Computed values

Compound; Space group; Case; Method; Calculated minimum vertical gap between the valence and conduction bands [eV]; measured
rhombohedral NaLuS₂; #166; geometry: r2SCAN; G0W0@PBE; 4.77; -
monoclinic CuNb₃O₈; #14; -; r2SCANh; 1.62; smallest direct gap = 1.45 eV (powder, optical absorption edge)
hexagonal Zn₂Mo₃O₈; #186; -; B3LYP; 3.29; smallest direct gap = 1.9 eV (single crystal, photoelectrochemical photocurrent spectrum)
monoclinic Li₂In₂SiS₆; #9; -; B3LYP; 3.48; band gap = 3.61 eV
alpha-GaF₃; -; -; PBE+D3; 4.90; band gap = 9.6 eV (rhombohedral)
rhombohedral Ag₅IO₆; #167; geometry: r2SCAN; r2SCANh; 1.03; band gap = 1.4 eV (optical)
orthorhombic K₃Cu₃Th₂S₇; #63; geometry: r2SCAN; B3LYP; 2.79; optical gap = 2.49 eV (at an unstated temperature, by optical spectroscopy)
orthorhombic KAg₁₁V₄O₁₆; #61; geometry: r2SCAN; G0W0@r2SCAN, plus r2SCAN's shift by spin-orbit coupling; 2.11; -